First-principles data

MnZn13 (#12) by HSEsol → computed band gap 0.00 eV
BSe (boron monoselenide) (#160) by MN15 → computed band gap 4.23 eV
C2H6Hg (#14) by r2SCAN+D3(BJ) → computed band gap 4.40 eV
In2AsSb (#115) by PBEsol → computed band gap 0.00 eV; vs experiment: InAs0.50Sb0.50 (alloy, zinc blende, F-43m): band gap 0.11 eV (film, 5 K, magneto-infrared transmission)